Simulation summary

| Formula | Symmetry | System | Theory | Remark | Cell volume per atom [Å^3/atom] | expt. |
|---|---|---|---|---|---|---|
| Pt₂Al₃ intermetallic | P3̄m1 | - | EAM (force field) | - | 16 | - |
| ordered Mg₀.₅Hg₀.₅S | R3m | +1.5% isotropic strain within the (0001) plane | r2SCAN | - | 25 | - |
| Li2CuW2O8 | P-1 | +1.5% uniaxial strain along [100] | PBE | - | 11 | unstrained Li2CuW2O8 (P-1): volume = 10.64 Å³/atom (diffraction) |
| yttrium scandium indium arsenide (Y₃Sc₂InAs₆) | P3m1 | - | PET-OMAD-S (machine-learned potential) | - | 22 | - |
| vanadium cobalt nickel silicide (VCo₂NiSi₂) | Pmc2₁ | +0.8% isotropic strain within the (001) plane | SevenNet-0 (machine-learned potential) | - | 12 | - |
| LuYZrTa intermetallic | Pmm2 | -2.25% isotropic strain within the (001) plane | SevenNet-l3i5 (machine-learned potential) | - | 24 | - |
| CuIn3As2Se2 | P-4m2 | -1.5% uniaxial strain along [110] | PET-MAD-S 1.6 (machine-learned potential) | - | 26 | - |
| baddeleyite TiO₂ | - | - | PET-OMat-S+D3(BJ) (machine-learned potential) | - | 10 | volume = 8.68 Å³/atom (diffraction) |
| rocksalt LaS | Fm3̄m | - | optB88-vdW | - | 26 | volume = 25.08 Å³/atom (diffraction) |
| orthorhombic WTe₂ | - | - | PBE+D3(BJ) | - | 25 | - |
| RhNiCu | I4mm | - | PBE | - | 12 | - |
| Fe2CoPd | Amm2 | - | MACE-MPA-0 (machine-learned potential) | - | 13 | - |
| tantalum titanium vanadium oxide (TaTi₂VO₈) | Pmmm | - | PET-OMat-S (machine-learned potential) | - | 11 | - |
| ordered SnS₀.₂₅Se₀.₃₇₅Te₀.₃₇₅ | Pmm2 | -1% isotropic strain within the (010) plane | SevenNet-0 (machine-learned potential) | - | 30 | - |
| CaCuOS | Pmmm | - | PBEsol | - | 16 | - |
| BiS2 | P63/mmc | - | PBE+D3(BJ) | - | 24 | - |
| CsBiO3 | Pm-3m | -0.8% uniaxial strain along [001] | LDA | - | 16 | - |
| ScBN₂ | Amm2 | - | LDA | - | 9 | - |
| GeSi₂C₃ | P3m1 | - | PBEsol | - | 11 | - |
| mercury cadmium oxide (HgCd₂O₃) | Cm | - | PBEsol | - | 17 | - |
| rock-salt SnSb | Fm-3m | - | MS2 | - | 28 | volume = 28.79 Å³/atom (diffraction) |
| ordered Sn₀.₅Ge₀.₅O₂ | Cmmm | at 7.5 GPa | rev-vdW-DF2 | - | 11 | - |
| CaF2-type CoSi₂ | - | -4.5% isotropic strain within the (001) plane | r2SCAN | - | 12 | unstrained CoSi2 (Fm-3m): volume = 12.87 Å³/atom (diffraction) |
| bismuth aluminum oxide (BiAl₃O₆) | R3 | - | SevenNet-0+D3(BJ) (machine-learned potential) | - | 10 | - |
| Heusler Zn₂AgAu | - | - | MACE-MPA-0 (machine-learned potential) | - | 16 | volume = 15.60 Å³/atom (diffraction) |
| L10-ordered GaMn | - | - | LDA | - | 12 | - |
| calcium zinc oxide (Ca₃ZnO₄) | Imm2 | - | rigid-ion Morse (force field) | doubtful: it relaxed to a cell whose proportions differ from the given one's by over 8% | 15 | - |
| AgCu2Al | F-43m | - | revPBE | - | 15 | - |
| α-Ti | - | - | PET-MAD-S 1.6 (machine-learned potential) | - | 17 | volume = 17.66 Å³/atom (diffraction) |
| Y2InGaO6 | R3 | - | PBEsol | - | 13 | - |
| Al4O5 | Cmcm | - | r2SCAN | - | 10 | - |
| Ni | - | at 6 GPa | PBEsol | - | 10 | Ni (Fm-3m) at ambient pressure: volume = 10.94 Å³/atom (diffraction) |